Calculated properties

Cu(111) with one in four surface atoms substituted by In was studied in PBEsol (remark: the added element's arrangement is assumed), where its work function Φ equals 4.43 eV. Within LDA on rescaled PBEsol geometries, the (1 1 -2 11) facet of Ru (P6₃/mmc) (stepped surface with (0001) terraces, unreconstructed) (remark: not checked against measurements) is found to have a work function Φ of 4.95 eV. Within r²SCAN+rVV10//rev-vdW-DF2, Ni₂Si(0 0 1) surface (Pnma) (outer planes as cut: Si/Ni/Ni/Si at depths of 0.0/0.4/1.2/1.6 Å, axes: 5.0 × 3.7 × 7.0 Å) (remark: not checked against measurements) is found to have a work function Φ of 4.99 eV. Experimentally, Ni2Si (Pnma) has a work function of 4.94 eV. Within RPBE//rev-vdW-DF2, WAl₅(10-11) surface (P6₃22) (outer planes as cut: Al/Al/Al/Al at depths of 0.0/0.3/0.6/1.0 Å, number 2 by rising energy of 3 such terminations, which differ deeper down) (remark: not checked against measurements) is found to have a work function Φ of 4.11 eV. TiN(3 3 1) surface (Fm-3m) (unreconstructed vicinal with (111) terraces ending in N, minimum-energy edge termination in PBEsol with chemical potentials halfway between their limits, least coordinated site 3-coordinate N, 0.67 N missing per repeat compared with bulk and terraces) was studied in RPBE on rescaled PBEsol geometries (remark: not checked against measurements), where its work function Φ equals 4.03 eV. Experimentally, TiN (Fm-3m) has a work function of 4.5 eV (approximate value). Within RPBE//rev-vdW-DF2, NiAl(1 0 0) surface (Pm-3m) (outer planes as cut: Al/Ni/Al/Ni at depths of 0.0/1.4/2.9/4.3 Å) (remark: not checked against measurements) is found to have a work function Φ of 3.90 eV. Measurements on NiAl (CsCl structure (B2), Pm-3m) find a work function of 4.81 eV ((110) face, photoemission low-energy cutoff). CoSi₂(3 3 5) surface (structure: fluorite (C1), reconstruction: none, vicinal to: (111), terrace termination: full Si-Co-Si layer, edge termination: lowest in PBEsol energy at mid-range μ, least coordinated atom: Si (CN 5), Si surplus over bulk and terraces: 1 per period) was studied in PBEsol (remark: not checked against measurements), where its work function Φ equals 4.92 eV. Al₃Ta(0 0 1) surface (I4/mmm) (outer planes as cut: AlTa/Al2/AlTa/Al2 at depths of 0.0/2.1/4.3/6.4 Å, axes: 3.8 × 3.8 × 8.6 Å) was studied in rev-vdW-DF2 (remark: not checked against measurements), where its work function Φ equals 4.60 eV. In the lab, Al3Ta (phase not stated) shows a work function of 3 eV (1500 K, approximate). graphene was studied in PBEsol, where its work function Φ equals 4.31 eV. Within r²SCAN+rVV10//rev-vdW-DF2, the (101) surface of RhSi (Pnma) (outer planes as cut: Si/Rh2/Rh2/Si at depths of 0.0/0.2/1.9/2.2 Å, axes: 5.6 × 3.1 × 6.4 Å) (remark: not checked against measurements) is found to have a work function Φ of 4.53 eV. Ir(3 0 1) surface (Fm-3m) (stepped surface with (100) terraces, unreconstructed) was studied in r²SCAN+rVV10 on rescaled PBEsol geometries (remark: not checked against measurements), where its work function Φ equals 5.26 eV. When Ir (fcc, Fm-3m) is measured, the work function is 5.27 eV (298 K). Within rev-vdW-DF2, Mo₃Al(2 1 1) surface (Pm-3n) (outer planes as cut: Al2Mo2/Mo2/Mo2/Al2Mo2 at depths of 0.0/0.5/1.5/2.0 Å) (remark: not checked against measurements) is found to have a work function Φ of 4.14 eV.